Calculated properties

Calculations on LaNi2As2 in I4/mmm (+1.5% biaxial strain in the (001) plane) with r²SCAN yield a unit-cell parameter a of 4.175 Å, a unit-cell parameter c of 9.970 Å, a mass density of 7.760 g/cc, a mean nearest-neighbour distance of 2.546 Å, a shortest Ni–neighbor distance in the first coordination shell of 2.370 Å and a longest Ni–X distance (X = first-shell neighbor) of 2.370 Å. In experiments on unstrained LaNi2As2 (tetragonal ThCr2Si2-type, I4/mmm), c = 9.93 Å (diffraction).

Calculations on the molybdenum arsenide MoAs in P-6m2, hexagonal with r²SCAN (remark: without LO-TO splitting) yield a highest Γ-point phonon frequency of 289 cm-1.

With PET-OMat-S (machine-learned potential), we obtain for the Ta-Mo-Rh compound Ta<sub>2</sub>MoRh in P4/mmm, tetragonal a G<sub>Hill</sub> of 79.63 GPa, a polycrystalline Young's modulus (Hill) of 213.6 GPa, an elastic modulus C<sub>11</sub> of 335.6 GPa, an elastic modulus C<sub>12</sub> of 194.5 GPa, an elastic modulus C<sub>13</sub> of 150.4 GPa and an elastic modulus C<sub>33</sub> of 352.2 GPa.

With SevenNet-l3i5 (machine-learned potential), we obtain for Ti2CoIn in F-43m a lowest zone-centre optic mode frequency (negative when imaginary) of 121.8 cm-1.

With LDA, we obtain for Ru7Al2 in P-3m1 a DOS within ~0.2 eV of E<sub>F</sub> of 1.031 states/eV per atom, a spin polarisation in the vicinity of the Fermi level of -8.88 % and a maximum site-projected spin moment of 0.863 μB.

Calculations on the zirconium niobium aluminum carbide ZrNbAlC in P-6m2, hexagonal with HSE yield a lowest zone-centre optic mode frequency (negative when imaginary) of 79.61 cm-1.

Calculations on AlAs in P42/mnm (-3.6% uniaxial strain along [110]) with M11 yield a calculated E<sub>gap</sub> of 5.93 eV. Experimentally, unstrained AlAs (F-43m) has a band gap of 2.17 eV (indirect, approximate).

Calculations on the yttrium indium selenide YInSe<sub>2</sub> in R3m, rhombohedral with rVV10 yield a volume per atom of 29.3 Å3/atom.